DFT results

VTi3HfN5 (Cm, No. 8) by r2SCAN meta-GGA → electronic DOS in a window of about ±0.4 eV centered on the Fermi energy 0.398 states/eV per atom
HfPd3 (Pm-3m), neutral Pd vacancy, 32-atom cell by r2SCAN+SOC (remark: doubtful) → electronic DOS in a window of about ±0.4 eV centered on the Fermi energy 0.385 states/eV per atom
Hf4NO (P-1, No. 2), Vac_N[0] defect, periodic cell with 36 atoms by DFT (PBEsol) → electronic DOS in a window of about ±0.4 eV centered on the Fermi energy 0.491 states/eV per atom
V2Te (P4/nmm, No. 129) by DFT-LDA → electronic DOS in a window of about ±0.4 eV centered on the Fermi energy 0.849 states/eV per atom
L21 AlFeCo2 by HSE06 hybrid DFT → electronic DOS in a window of about ±0.4 eV centered on the Fermi energy 0.334 states/eV per atom, spin polarisation near the Fermi level -23.05 %, maximum site-projected spin moment 3.154 Bohr magnetons [experiment: CoFe0.5Al0.5 (Pm-3m): ordered moment = 2.68 μB (film, 10 nm, for Fe, 300 K, XMCD sum rules)]
TiZr3N4 (Cmmm, No. 65), Vac_N[0] defect (next to 1 Ti and 5 Zr), periodic cell with 32 atoms by DFT (PBEsol) → electronic DOS in a window of about ±0.4 eV centered on the Fermi energy 0.366 states/eV per atom
CrMn2GeS6 (R3, No. 146), Vac_S[0] defect (site 2 of 2), periodic cell with 30 atoms by MS-B86bl → electronic DOS in a window of about ±0.4 eV centered on the Fermi energy 0.451 states/eV per atom, spin polarisation near the Fermi level -14.53 %, net spin magnetisation per cell 28.68 Bohr magnetons, maximum site-projected spin moment 3.785 Bohr magnetons
Sc3Hf5P8 (R-3m), Cl substituting for P (next to 4 Hf and 2 Sc), 6.25% Cl by r2SCAN meta-GGA → electronic DOS in a window of about ±0.4 eV centered on the Fermi energy 0.344 states/eV per atom
Ga4InIrY (P4/mmm, No. 123), Vac_Ir[0] defect, periodic cell with 28 atoms by mBEEF → electronic DOS in a window of about ±0.4 eV centered on the Fermi energy 0.325 states/eV per atom
Zn2Pt9Nb (P4/mmm, No. 123), Vac_Pt[0] defect (site 4 of 4), periodic cell with 24 atoms by DFT (PBEsol) → electronic DOS in a window of about ±0.4 eV centered on the Fermi energy 0.627 states/eV per atom
Nb3CN2 (P-6m2), P substituting for N (site 2 of 3), 1 in 16 by HISS → electronic DOS in a window of about ±0.4 eV centered on the Fermi energy 0.329 states/eV per atom
Co2La (Fd-3m, No. 227), Fe_Co defect, on 1 of 16 sublattice sites by DFT (PBEsol) (remark: doubtful) → electronic DOS in a window of about ±0.4 eV centered on the Fermi energy 1.281 states/eV per atom, spin polarisation near the Fermi level -35.66 %, net spin magnetisation per cell 7.11 Bohr magnetons